First-principles data

Task: estimate the QSGW result for rhombohedral lanthanum aluminate (shear strain of +2.25% between the [11̄00] and [112̄0] directions).
Answer: calculated direct gap Eg,dir 6.149 eV
As measured, unstrained LaAlO3 (R-3c) has a band gap of 5.6 eV (single crystal, optical measurement).

Task: estimate the hybrid DFT (HSE06) result for YInSe3 (space group P21/m).
Answer: calculated direct gap Eg,dir 2.222 eV and hole effective mass mh* harmonically averaged over directions 0.444 mₑ

Task: estimate the hybrid DFT (HSE06) result for PbGe₂SSe₂ (space group P3̄m1).
Answer: calculated direct gap Eg,dir 0.276 eV

Task: estimate the TASK result for α-PbO2-type calcium chloride.
Answer: calculated direct gap Eg,dir 7.606 eV
In the lab, CaCl2 (Pnnm) shows a band gap of 10.5 eV (single crystal, XPS and quantum yield).

Q: What does hybrid DFT (HSE06) give for HgBe₃S₃Se (space group R3m) (-1% axial strain in the [112̄0] direction)?
A: The calculated direct gap Eg,dir is 2.164 eV.

Q: What does vdW-DF3-opt1 give for 1T-hafnium diselenide (-1.6% axial strain in the [11̄00] direction)?
A: The calculated direct gap Eg,dir is 1.280 eV.
In experiments on unstrained HfSe2 (1T, P-3m1), the smallest direct gap is 2.02 eV (reflectivity).

Task: estimate the hybrid DFT (HSE06) result for MgCdS2 (space group I41/amd).
Answer: calculated direct gap Eg,dir 2.538 eV

Task: estimate the hybrid DFT (HSE06) result for Ca₂LaTaSe₆ (space group R3̄).
Answer: calculated direct gap Eg,dir 1.383 eV

Task: estimate the HSE06+D3 result for GaBNAs (space group P6̄m2).
Answer: calculated direct gap Eg,dir 0.696 eV

Q: What does hybrid DFT (HSE06) give for ordered Cd₀.₈Hg₀.₂S₀.₄Se₀.₆ (space group R3m)?
A: The calculated direct gap Eg,dir is 0.958 eV.

Q: What does DFT (LDA) give for MgZn₂In₂O₆ (space group R3m) (-2% biaxial strain parallel to (112̄0))?
A: The calculated direct gap Eg,dir is 1.028 eV.

Q: What does DFT-PBEsol give for RbKS₅ (space group Cm)?
A: The calculated direct gap Eg,dir is 1.474 eV.

Task: estimate the B3LYP result for Cs2PbCl2At2 (space group I4/mmm) (+1% uniaxial strain along [110]).
Answer: calculated direct gap Eg,dir 3.477 eV

Q: What does HISS give for silica (space group Ibam) (-3.6% biaxial strain parallel to (010))?
A: The calculated direct gap Eg,dir is 8.909 eV.
As measured, unstrained SiO2 (P42/mnm) has an optical gap of 8.75 eV (single crystal, 290 K, optical absorption threshold).

Task: estimate the MN15 result for BaPb₃O₄ (space group I4mm) (+1.5% axial strain in the [100] direction).
Answer: calculated direct gap Eg,dir 4.433 eV

Q: What does PBE0+SOC give for Pb2CdSnTe4 (space group R3m)?
A: The calculated direct gap Eg,dir is 0.866 eV.

Q: What does SCAN give for Sn₃Zn₃Te₅Se (space group Cm)?
A: The calculated direct gap Eg,dir is 0.540 eV.

Task: estimate the DD-RSH-CAM result for AcHgO₆I (space group P312).
Answer: calculated direct gap Eg,dir 4.794 eV

Task: estimate the DD-r2SCANH result for BaPtSO6 (space group P312).
Answer: calculated direct gap Eg,dir 4.670 eV

Q: What does DFT (r2SCAN) give for half-Heusler ZrPdGe (space group F4̄3m)?
A: The calculated direct gap Eg,dir is 1.486 eV.

Q: What does hybrid DFT (HSE06) give for TiGeO₄ (space group I4̄m2)?
A: The calculated direct gap Eg,dir is 4.343 eV.

Q: What does DFT (LDA) give for cubic Na3Sb (space group Fm-3m)?
A: The calculated direct gap Eg,dir is 0.619 eV.
Experiment gives Na3Sb (α, P63/mmc) a band gap of 1.1 eV.

Task: estimate the WC result for Mg2ZnP2 (space group P3m1).
Answer: calculated direct gap Eg,dir 1.293 eV

Task: estimate the PBE0 result for SrNiF6 (space group R-3m) (-1.5% biaxial strain in the (11-20) plane).
Answer: calculated direct gap Eg,dir 4.512 eV